Simulation summary

Compound; Space group; Case; Functional; Remark; Result; experiment
ScRhSn4 intermetallic; I4/mcm, No. 140; recoil-free γ-ray resonance absorption by tin-119; DFT (r2SCAN); -; "Sn Mössbauer isomer shift with respect to CaSnO3 or SnO2 2.16 mm/s; QS(Sn) -1.14 mm/s; EFG Vzz (Sn) 13.8 ×10²¹ V/m²; EFG asymmetry parameter η at the Sn site 0.03"; -
Sc2NiZn intermetallic; P4/mmm, No. 123; -; DFT (r2SCAN); -; interband ε2 averaged over 800–2500 nm 20; -
Ag3Zn7; C2/m; -; DFT (r2SCAN); -; "shear modulus μ 28.1 GPa; Young's modulus E 77.2 GPa; Poisson's ratio ν 0.37; ρ 8.69 g/cm^3; bulk modulus −V(∂P/∂V) 101 GPa; universal anisotropy index A^U 3.4"; -
ErPd3S4; Pm-3n; -; DFT (r2SCAN); -; "elastic tensor component C11 176 GPa; elastic tensor component C12 89.5 GPa; elastic tensor component C44 19.6 GPa"; -
Ba4N2F; R-3m; -; r2SCAN+rVV10; -; "barium 5d density of states at the Fermi energy per eV per barium atom 0.44; nitrogen 2p density of states at the Fermi energy per eV per nitrogen atom 0.080; fluorine 2p density of states at the Fermi energy per eV per fluorine atom 0.003"; -
scandium copper silicide (ScCu3Si2); Immm, No. 71; -; DFT (r2SCAN); -; "lightness (L*) 77; a* (CIELAB colour) 2; b* value -2; CIELAB chroma C* 3"; -
TbHICl; R3m, No. 160; -; r2SCAN+rVV10 shifted to the HSE06 gap; -; "zero-frequency electronic refractive index 2.17; electronic part of the relative permittivity (εel) 4.70; refractive index at 589 nm 2.25; optical birefringence (λ → ∞) 0.079; optical birefringence at 589 nm 0.096; Abbe's number 21"; -
lanthanum hafnium vanadium nitride (La2HfVN5); Cmc21, No. 36; -; DFT (r2SCAN); -; "elastic tensor component C11 312 GPa; elastic tensor component C12 105 GPa; elastic tensor component C13 70.9 GPa; elastic tensor component C22 186 GPa; elastic tensor component C23 120 GPa; elastic tensor component C33 172 GPa"; -
C15H9NO3; P21, No. 4; -; hybrid DFT (HSE06); -; "computed smallest direct band-gap energy Eg,dir 2.68 eV; computed electronic band gap Eg with SOC included 2.68 eV"; -
SrLaCu3 intermetallic; Cmcm, No. 63; -; DFT (r2SCAN); -; "width of the hyperbolic frequency range 0.00 eV; interband ε2 averaged over 800–2500 nm 38"; -
barium copper arsenide (BaCu2As2); I4/mmm, No. 139; -; DFT (r2SCAN); -; "lightness (L*) 63; a* (CIELAB colour) 1; b* value 4; CIELAB chroma C* 4"; -
PbV2O6; Pnma; -; DFT (r2SCAN); -; E_form -2.3 eV/atom; formation enthalpy -1842 kJ/mol, or -2.121 eV/atom (room-temperature solution calorimetry)
Ca2Pd2Sn intermetallic; C2/c, No. 15; -; DFT (r2SCAN); -; "real part of the relative permittivity at 633 nm -6.0; ε″(633 nm) 16"; -
lithium scandium plutonium sulfide (LiSc3Pu3S8); R-3m, No. 166; -; DFT (r2SCAN); -; "effective hole mass parallel to the ab plane 19 m₀; hole effective mass along c 16 m₀"; -
niobium ruthenium aluminum silicide (Nb2Ru5AlSi2); P4/mbm, No. 127; -; DFT (r2SCAN); -; "minimum Ru–Si interatomic distance 2.30 Å; minimum Ru–Al interatomic distance 2.58 Å; minimum Nb–Si interatomic distance 2.68 Å"; -
Sc4RhZn2In intermetallic; R-3m, No. 166; -; DFT (r2SCAN); -; volume 19 A^3/atom; -
hafnium tantalum aluminum boride (Hf2TaAlB8); P6/mmm, No. 191; -; DFT (r2SCAN); metallic, and in good metals electrons carry most of the heat; "electronic contribution to the thermal conductivity at room temperature (Wiedemann–Franz law) 53 W m-1 K-1; K/μ 1.36; longitudinal acoustic velocity 7.10 km/s; S-wave velocity VS 4.32 km/s; mean sound velocity vm 4.77 km/s; θ_Debye 675 K; minimum phonon thermal conductivity 2.0 W m-1 K-1"; -
CaPdAu4; F-43m; -; DFT (r2SCAN); -; "imaginary dielectric function ε2 (interband only) at 3 eV 9.0; imaginary dielectric function ε2 (interband only) at 5 eV 5.6"; -
Mg2NiSn2 intermetallic; C2/m, No. 12; -; DFT (r2SCAN); -; "real part of the relative permittivity at 633 nm 7.1; ε″(633 nm) 28"; -
Fr2EuAgF6; Fm-3m; -; DFT (r2SCAN); -; "minimum Eu–F interatomic distance 2.24 Å; minimum Ag–F interatomic distance 2.44 Å; minimum Fr–F interatomic distance 3.31 Å"; -
lithium thallium manganese fluoride (LiTl2MnF6); I4/mmm, No. 139; -; r2SCAN+U; -; "electron density-of-states effective mass 6.9 m₀; NC (300 K) 4.5e+20 per cm³; ΔE to next CB (same spin) 2.98 eV; E_CBM(opposite spin) − E_CBM 2.09 eV; hole effective mass 3.2 m₀; valence-band density-of-states effective mass 2.6 m₀"; -
La3Sn2Ge2; Immm; -; DFT (r2SCAN); -; interband ε2 averaged over 800–2500 nm 29; -
CsSnSbS3; P21/m, No. 11; recoil-free γ-ray resonance absorption by antimony-121; r2SCAN+rVV10; -; "Sb Mössbauer isomer shift with respect to InSb -4.87 mm/s; electric quadrupole interaction parameter eQV_zz for antimony 12.79 mm/s; EFG Vzz (Sb) -29.2 ×10²¹ V/m²; EFG asymmetry parameter η at the Sb site 0.01"; -
Y9Al5S21; R3; -; r2SCAN+SOC; -; "energy separation of the spin-split valence bands 0.00 meV; linear-in-k valence-band spin-splitting parameter 0.07 eV Å; spin splitting ΔCB 1 meV"; -